Calculated properties

HSE predicts that Ag2S2SeSn in Cmc21, no. 36 has a volume of 26 Å3/atom.
GGA-PBEsol predicts that Ge4Nb2TaZr3 in P2/m, no. 10 has a volume of 18 Å3/atom.
HSE predicts that NiO6V2 in C2/c, no. 15 has a volume of 13 Å3/atom. In experiments on NiO6V2 (P-1), the volume is 10.88 Å³/atom (diffraction).
GGA-PBEsol gives PuTe2 in P4/nmm a volume of 28 Å3/atom.
SevenNet-l3i5 (machine-learned potential) predicts that GdPtSi in I41md, no. 109 has a volume of 21 Å3/atom.
PET-OMat-S (machine-learned potential) gives Zr2Ni3Sn2 in R3m a volume of 17 Å3/atom.
GGA-PBEsol predicts that NbTaW2 in P4mm, no. 99 has a volume of 17 Å3/atom.
r2SCAN+SOC predicts that LaZn3Ge in Fmm2 has a volume of 19 Å3/atom.
SevenNet-l3i5 (machine-learned potential) predicts that BaSrCrO4 in P21/m has a volume of 18 Å3/atom.
HISS predicts that Au2HfHgLi2 in Cm, no. 8 has a volume of 18 Å3/atom.
HISS predicts that Al3NiRh2 in P2/m, no. 10 has a volume of 13 Å3/atom.
PET-OMAD-S (machine-learned potential) gives TaW5Pt2 in P-4m2 a volume of 16 Å3/atom.